First-principles data

Li₂Si [R3̄m] was studied in MACE-MPA-0 (machine-learned potential), where its volume equals 17.0 Å³/atom.

CdPt₂CaSr [Imm2] was studied in SevenNet-0 (machine-learned potential), where its volume equals 24.3 Å³/atom.

Within SevenNet-0 (machine-learned potential), Li4Mg [C2/m] is found to have a volume of 20.0 Å³/atom.

Within DFT (PBEsol), NbVN₂ [Cmc2₁] is found to have a volume of 9.6 Å³/atom.

Within DFT (PBE), Mo₂C [Pbcn] is found to have a volume of 12.5 Å³/atom.

Al3GaTeSe3 [Cm] was studied in PET-OMAD-S+D3(BJ) (machine-learned potential), where its volume equals 24.5 Å³/atom.

Within PET-OMAD-S (machine-learned potential), cubic ZnTe is found to have a volume of 28.0 Å³/atom. In the lab, ZnTe (F-43m) shows a volume of 28.22 Å³/atom (diffraction).

PbBi₃K₂ [R3̄m] was studied in DFT (r2SCAN), where its volume equals 36.0 Å³/atom.

Within SevenNet-0 (machine-learned potential), Ba₆SiGeI₄ [Fdd2] is found to have a volume of 45.7 Å³/atom.

Cd₈Te₆SeS [F4̄3m] was studied in DFT (PBEsol), where its volume equals 32.2 Å³/atom.

PdNiGe₂ [Pmn2₁] was studied in MACE-MPA-0 (machine-learned potential), where its volume equals 15.2 Å³/atom.

Within DFT (PBEsol), TiIn₂MgN₄ [P6̄m2] is found to have a volume of 13.1 Å³/atom.

Within MACE-MPA-0 (machine-learned potential), Si2CSn [R3m] is found to have a volume of 18.4 Å³/atom.

Pt₃Ca₂O₈ [R3̄m] was studied in SevenNet-0 (machine-learned potential), where its volume equals 13.7 Å³/atom. Experimentally, Pt3Ca2O8 (R-3m) has a volume of 13.13 Å³/atom (diffraction).

Within PET-MAD-S 1.6 (machine-learned potential), In2CTe [R3m] is found to have a volume of 24.8 Å³/atom.

In₄CuAg [I422] was studied in DFT (r2SCAN), where its volume equals 20.9 Å³/atom.